First-principles data

- NbSi₆C₇ (#160): DFT-PBE E_f -0.14 eV atom⁻¹
- TiSe (#62): DFT (LDA) (remark: doubtful: it includes the strain energy of another functional's geometry) E_f -1.22 eV atom⁻¹ [experiment: TiSe (phase not stated): formation enthalpy = -222 kJ/mol, or -1.15 eV/atom (298.15 K, provisional value, uncertainty 42 kJ/mol, phase homogeneity range uncertain, calorimetry)]
- GeBiInTe₄ (#160), two-dimensional structure, layer number N = 1: rev-vdW-DF2 E_f -0.13 eV atom⁻¹
- Zn₄SeS₂Te (#38): optB88-vdW E_f -0.66 eV atom⁻¹
- HfSiO₄ (#31): SCAN (remark: doubtful: it includes the strain energy of another functional's geometry) E_f -3.25 eV atom⁻¹ [experiment: HfSiO4 (I41/amd): formation enthalpy = -2050 kJ/mol (powder, 298 K, drop solution calorimetry)]
- VMnO₄ (#63): DFT (LDA) E_f -2.27 eV atom⁻¹
- AlInCdO₄ (#74): DFT (r2SCAN) E_f -2.19 eV atom⁻¹
- ordered GeSe₀.₂₅S₀.₇₅ (#160): rVV10 E_f -0.37 eV atom⁻¹
- Nb₅TaN₆ (#174): MACE-MPA-0 (machine-learned potential) E_f -0.98 eV atom⁻¹
- PtSnS₂Se₂ (#10): rev-vdW-DF2 E_f -0.46 eV atom⁻¹
- CoNiGe2 (Pmn21): BLYP (remark: doubtful: it includes the strain energy of another functional's geometry) E_f -0.11 eV atom⁻¹
- CuNiSn8 (C222): DFT-PBE (remark: doubtful: it includes the strain energy of another functional's geometry) E_f -0.02 eV atom⁻¹
- ZnMgGeO₄ (#74): DFT-PBEsol E_f -1.97 eV atom⁻¹
- Fe2Si (P-3m1): DFT (LDA) (remark: doubtful: it includes the strain energy of another functional's geometry) E_f -0.47 eV atom⁻¹ [experiment: Fe2Si (phase not stated): formation enthalpy = -77.9 kJ/mol]
- BiSb₃Te₆, two-dimensional structure: DFT (r2SCAN) (remark: doubtful: it includes the strain energy of another functional's geometry) E_f -0.14 eV atom⁻¹
- AlInO₃ (#8): SevenNet-l3i5 (machine-learned potential) E_f -2.16 eV atom⁻¹
- InTe (#12): DFT-PBEsol E_f -0.27 eV atom⁻¹ [experiment: InTe (I4/mcm): formation enthalpy = -17.2 kcal/mol, or -0.373 eV/atom (298 K)]
- InAgNi₂ (#187): PET-OMat-S (machine-learned potential) E_f 0.08 eV atom⁻¹
- CuAg5GaSn (Amm2): PET-OMat-S (machine-learned potential) E_f 0.02 eV atom⁻¹
- CaMgRh4O8 (F-43m): SevenNet-0 (machine-learned potential) E_f -1.32 eV atom⁻¹
- Ti4Si3Ge (P2/m): LAK (remark: doubtful: it includes the strain energy of another functional's geometry) E_f -0.39 eV atom⁻¹
- Ta₃CN₂ (#38): DFT-PBEsol (remark: doubtful: it includes the strain energy of another functional's geometry) E_f -1.02 eV atom⁻¹
- Ga₅Sb₂P₂As (#6): DFT-PBE (remark: doubtful: it includes the strain energy of another functional's geometry) E_f -0.24 eV atom⁻¹
- Bi₃SbS₂Te₄ (#8): SevenNet-0+D3(BJ) (machine-learned potential) E_f -0.29 eV atom⁻¹
- hexagonal Na₃Sb (#194): MACE-MPA-0+D3(BJ) (machine-learned potential) E_f -0.44 eV atom⁻¹ [experiment: formation enthalpy = -219.5 kJ/mol (298 K)]
- layered hexagonal AlN (P63/mmc): revPBE+D3 (remark: doubtful: it includes the strain energy of another functional's geometry) E_f -1.44 eV atom⁻¹ [experiment: AlN (P63mc): formation enthalpy = -76.47 kcal/mol (single crystal, 298.15 K, direct nitridation calorimetry)]
- Al₃PbSr₂Ge₃H₃ (#146): PET-MAD-S 1.6 (machine-learned potential) E_f -0.34 eV atom⁻¹
- ordered Si₀.₇₅Ge₀.₂₅O₂ (#156): revPBE+D3(BJ) E_f -2.30 eV atom⁻¹
- ordered Sn₀.₃₇₅Si₀.₁₂₅Ge₀.₅ (#215): DFT-PBE E_f 0.06 eV atom⁻¹
- BiSbSTe₂ (#160), two-dimensional structure, layer number N = 1: PET-OMAD-S+D3(BJ) (machine-learned potential) E_f -0.15 eV atom⁻¹
- TaSe₂ (#194): PET-OMAD-S (machine-learned potential) (remark: doubtful: it includes the strain energy of another functional's geometry) E_f -0.83 eV atom⁻¹
- SnHfO₄ (#65): DFT (LDA) (remark: doubtful: it includes the strain energy of another functional's geometry) E_f -3.01 eV atom⁻¹